Computed values

We ran DFT-r2SCAN on ZrPtSn in F-43m and found that its modulus of elasticity in shear is 70 GPa and its Young's modulus (Y) is 182 GPa.

We ran DFT-PBEsol on ScFeCo4ZnGa in I41md and found that its max. atomic moment is 2.55 μB, its volume magnetization μ_0M is 0.53 T, its abs((N_↑ − N_↓)/(N_↑ + N_↓)) at E_F is 26 % and its min(E_non-FM) − E_FM is 19 meV per magnetic atom.

When the (110) surface of CsAlSe2 in C2/c is calculated with DFT-r2SCAN, the surface energy γ is 0.13 J m-2.

We ran DFT-PBEsol on the titanium silicide Ti5Si3 in I4/mcm and found that its modulus of elasticity in shear is 80 GPa and its Young's modulus (Y) is 204 GPa. Experiment gives Ti5Si3 (P63/mcm) a shear modulus of 96 GPa (single crystal, Hill average of elastic constants measured by resonance) and a Young's modulus of 235 GPa (polycrystal, nanoindentation at 50 mN).